Fe2Ir4Cu3 (C2/m) / HISS / magnetic moment: 1.11 Bohr magnetons per atom
rhombohedral Cu2MnO6Te (R3) / DFT-PBEsol / magnetic moment: 0.20 Bohr magnetons per atom
CePdIn2 (Cmcm) / optPBE-vdW / magnetic moment: 0.19 Bohr magnetons per atom; vs measured: saturation moment per atom 0.4 μB (powder, 4.2 K, Faraday balance)
tetragonal LaMnSb2 (P4/nmm) / DFT (LDA) / magnetic moment: 0.00 Bohr magnetons per atom